monoclinic ordered Hf0.5Ti0.5Se2 (#10), pressure: 1 GPa / r2SCAN+D3(BJ) / volume 22.9 Å³/atom
hexagonal YC2 (#191) / hybrid DFT (HSE06) / volume 9.7 Å³/atom; vs expt.: YC2 (I4/mmm): volume = 13.95 Å³/atom (diffraction)
tetragonal ordered CdSn0.5Si0.5P2 (#82) / DFT (PBEsol) / volume 23.0 Å³/atom
orthorhombic LaYCu2In6 (#38) / r2SCAN+SOC / volume 23.2 Å³/atom
orthorhombic Pt3Au6ZnHg2 (#35), (100) plane strained biaxially by -1% / hybrid DFT (HSE06) / volume 17.1 Å³/atom
trigonal ScPd2Ga2 (#164) / revTPSS / volume 17.3 Å³/atom
orthorhombic W2Re (#65) / hybrid DFT (HSE06) / volume 15.4 Å³/atom
F (I4/m), at 0.5 GPa / r2SCAN+D3(BJ) (remark: doubtful) / volume 14.7 Å³/atom
tetragonal CuAlSnS4 (#82) / r2SCAN+SOC / volume 21.9 Å³/atom
NbN (Pm-3m) / SevenNet-0 (machine-learned potential) / volume 12.9 Å³/atom; vs expt.: NbN (Fm-3m): volume = 10.50 Å³/atom (diffraction)
trigonal CaLaPt2As2 (#164) / SevenNet-0 (machine-learned potential) / volume 22.3 Å³/atom
tetragonal TaAgPtNi (#119) / PET-OMat-S (machine-learned potential) / volume 15.2 Å³/atom
NaAgTiF6 (P312) / BEEF-vdW / volume 15.8 Å³/atom
hexagonal Nb4TaC2N3 (#187) / DFT (PBEsol) / volume 10.9 Å³/atom
Cu2HfP2 (P-3m1), at 2 GPa / optB88-vdW / volume 15.3 Å³/atom
tetragonal ordered Cd0.6Hg0.4Se (#119), +1% uniaxial deformation along [100] / HSE12 / volume 29.1 Å³/atom
SrMgAl4 (P6/mmm), -2% uniaxial strain along [11-20] / DFT (PBEsol) (remark: doubtful: the k-mesh, or the interpolation on it, may be too coarse) / volume 21.9 Å³/atom
monoclinic YK2BiSeS3 (#6) / r2SCAN+rVV10 / volume 26.9 Å³/atom
Mg5ZnO6 (P-4m2) / hybrid DFT (HSE06) / volume 14.5 Å³/atom
orthorhombic YSc2InN4 (#47), (010) plane strained biaxially by +0.75% / DFT (r2SCAN) / volume 12.7 Å³/atom
wurtzite SiC, (11-20) plane strained biaxially by +1.6% / GFN1-xTB (tight binding) / volume 11.6 Å³/atom; vs expt.: unstrained SiC (P63mc): volume = 10.34 Å³/atom (diffraction)
HfNb2C3 (P-3m1) / AM05 / volume 11.4 Å³/atom
AgSbS (C2/m), at 1.5 GPa / DFT (r2SCAN) / volume 23.4 Å³/atom
monoclinic Ba2N2H (#15), (001) plane strained biaxially by -2% / DFT (PBEsol) / volume 19.3 Å³/atom
orthorhombic SrSc2O4 (#40), (010) plane strained biaxially by +1% / r2SCAN+SOC / volume 17.2 Å³/atom
cubic TiAg (#221) / optB86b-vdW / volume 17.2 Å³/atom; vs expt.: TiAg (P4/mmm): volume = 17.17 Å³/atom (diffraction)
tetragonal TiSi (#123) / OFR2 / volume 14.2 Å³/atom
rhombohedral Al7P2As3Sb2 (#160) / SevenNet-l3i5 (machine-learned potential) / volume 24.5 Å³/atom
tetragonal LaCdSi (#109) / DFT (PBEsol) / volume 24.3 Å³/atom
orthorhombic ZnSiAsP (#24) / DFT (r2SCAN) / volume 20.1 Å³/atom
orthorhombic ordered Sn0.1Si0.9 (#44) / GFN1-xTB (tight binding) / volume 22.7 Å³/atom
tetragonal ordered Sc0.5Al0.5N (#141), (110) plane strained biaxially by -1.5% / mBEEF / volume 9.8 Å³/atom